Calculated properties

In4AsP3 in P-43m by RPBE -> isotropic shear modulus μ (Hill approximation) 29.24 GPa, Hill Young's modulus EH 74.08 GPa, stiffness matrix element C11 79.54 GPa, stiffness matrix element C12 39.63 GPa, stiffness matrix element C44 37.78 GPa
vanadium tantalum niobium carbide VTa2NbC4 in Pmm2, uniaxially strained by -2.25% along [100] by DFT (r2SCAN) -> strain energy per atom 8.882 meV atom⁻¹, axial stress under uniaxial loading (tensile positive) -11.45 GPa
Cd2AsCl in P3m1, under 4.5 GPa pressure by PBE+D3(BJ) (remark: without LO-TO splitting) -> highest Γ-point phonon frequency 229 cm^-1
PbGe2 in P-3m1 by PET-OMAD-S (machine-learned potential) (remark: without LO-TO splitting) -> highest Γ-point phonon frequency 245 cm^-1
calcium iron germanide Ca3Fe4Ge4 in I-42m by DFT (PBE) -> lattice parameter a 7.391 Å, length of lattice vector c 7.421 Å
zinc-blende AlAs, under 3 GPa pressure by DFT (LDA) -> volume 21.6 Å³/atom; vs expt.: AlAs (F-43m) at ambient pressure: volume = 22.67 Å³/atom (diffraction)
beta-SnS in Cmcm, +2.4% uniaxial strain along [001] by DFT (LDA) -> volume 22.8 Å³/atom; vs expt.: unstrained SnS (Pnma): volume = 24.54 Å³/atom (diffraction)
Fe-Co-Pt compound Fe2CoPt in Pmm2, +0.8% (001) biaxial strain by DFT (PBE) -> volume 12.8 Å³/atom
ordered GaSe0.75S0.25 in P3m1 by DFT (LDA) -> volume 22.7 Å³/atom
samarium vanadium silicide SmV6Si6 in Cmcm by DFT (PBE) -> lattice parameter a 8.316 Å, length of lattice vector b 17.91 Å, length of lattice vector c 5.176 Å
hafnium titanium niobium nitride Hf3Ti2NbN6 in Amm2, uniaxially strained by +1.5% along [100] by PET-MAD-S 1.6 (machine-learned potential) -> volume 11.0 Å³/atom
Ga7N3As3P in R3m by MACE-MPA-0 (machine-learned potential) -> B0 75 GPa
PAs in R3m by r²SCAN+rVV10 -> calculated electronic band gap 0.00 eV; vs expt.: PAs (alloy, Cmce): band gap = 0.23 eV (FTIR absorption)
Al in Im-3m by DFT (PBE) -> DOS at EF 0.421 states/eV per atom, mean Fermi speed 16.46 10⁵ m/s, E − E_fcc 100.7 meV atom⁻¹
ordered W0.25Mo0.75 in P2/m by DFT (LDA) -> density of states within about 0.2 eV of the Fermi energy 0.571 states/eV per atom, mean Fermi speed 7.256 10⁵ m/s
bismuth sulfide Bi2S3 in R-3m, +0.75% (0001) biaxial strain by GW (G₀W₀@PBE) -> calculated electronic band gap 1.05 eV; vs expt.: unstrained Bi2S3 (orthorhombic, Pnma): band gap = 1.3 eV
tantalum phosphide TaP in I41md by PET-MAD-S 1.6 (machine-learned potential) -> stiffness matrix element C44 96.98 GPa, ν_VRH 0.256, longitudinal sound speed in the polycrystalline material 5.164 km s⁻¹, shear sound speed (polycrystalline) 2.958 km s⁻¹, Debye temperature ΘD from the average sound velocity 390.8 K
cubic CdSe in F-43m by DFT (PBEsol) -> volume 28.2 Å³/atom; vs expt.: CdSe (P63mc): volume = 28.05 Å³/atom (diffraction)
gold mercury lead phosphide AuHgPbP2 in Cm, uniaxially strained by -3.6% along [001] by PET-OMat-S (machine-learned potential) -> strain energy per atom 3.081 meV atom⁻¹, axial stress under uniaxial loading (tensile positive) -1.209 GPa
HfWO5 in Pmm2, at 8 GPa by DFT (LDA) -> density of states within about 0.4 eV of the Fermi energy 0.328 states/eV per atom
indium bismuth bromide In2BiBr in Imm2, +0.75% (001) biaxial strain by DFT (PBE) -> density of states within about 0.2 eV of the Fermi energy 0.311 states/eV per atom, mean Fermi speed 6.755 10⁵ m/s
RbLiCu2Te2 in P-3m1 by DFT (PBE) -> harmonic average of the effective mass of holes over crystal directions 0.235 m_0
calcium nickel chloride CaNiCl5 in C2/c by PET-OMat-S (machine-learned potential) (remark: without LO-TO splitting) -> highest Γ-point phonon frequency 340 cm^-1
Y2Te2S in R-3m by r²SCAN+rVV10 -> lowest ω_opt(Γ) (< 0 if imaginary) 49.55 cm^-1
Zn6SeTe5 in P3m1 by PET-OMAD-S+D3(BJ) (machine-learned potential) -> volume 26.1 Å³/atom
GaAlN2 in P3m1, +0.75% biaxial strain in the (11-20) plane by DFT (r2SCAN) -> harmonic average of the effective mass of holes over crystal directions 0.684 m_0, strain energy per atom 1.715 meV atom⁻¹, average in-plane normal stress (+ tensile, − compressive) 3.111 GPa
TiSiO4 in C2 by PW91 -> harmonic average of the effective mass of holes over crystal directions 1.576 m_0
MgZnO2 in P-3m1 by r²SCAN+D3(BJ)-ATM -> volume 9.4 Å³/atom
yttrium indium gallium oxide YInGa2O6 in R3 by HSE06@PBE -> calculated Eg^dir 3.852 eV
calcium mercury gallium oxide Ca2HgGa2O6 in R-3m by MACE-MPA-0 (machine-learned potential) -> lowest ω_opt(Γ) (< 0 if imaginary) -201.1 cm^-1
zinc-blende InP by revPBE -> volume 27.3 Å³/atom; vs expt.: volume = 25.03 Å³/atom (diffraction)
ordered In0.75Ga0.25P0.5As0.5 in Amm2, under 2 GPa pressure by HSE06@PBE -> calculated Eg^dir 0.966 eV